First-principles data

| compound | symmetry | case | theory | remark | result | measured |
|---|---|---|---|---|---|---|
| silver selenogallate | Ibam, No. 72 | - | HSE06 hybrid DFT | doubtful: it relaxed to a cell whose proportions differ from the given one's by over 8% | calculated minimum direct band gap 2.432 eV; hole effective mass (harmonic mean over directions) 1.242 m_e | AgGaSe2 (I-42d): band gap = 1.79 eV |
| Nb8Au | I4/mmm, No. 139 | -1% isotropic strain within the (001) plane | HSE06 hybrid DFT | - | mean atomic volume 17.6 A^3/atom | - |
| caesium cyanide | Pmmn, No. 59 | - | DFT (PBEsol) | - | calculated density 2.910 g/cm³; average nearest-neighbor distance ⟨dNN⟩ 1.842 Å; a-axis lattice constant 4.717 Å; lattice constant b 6.778 Å; cell parameter along the c axis 5.674 Å; average distance from the Cs site to its 8 nearest neighbors 3.349 Å | CsCN (Pm-3m): density = 3.34 g/cm³ |
| TiGa3 | Pm-3m | on the lattice of TiAl3 | HSE06 hybrid DFT | - | N(E) within ~0.2 eV of EF 0.488 states/eV per atom; ⟨vF⟩ 6.160 10⁵ m/s | - |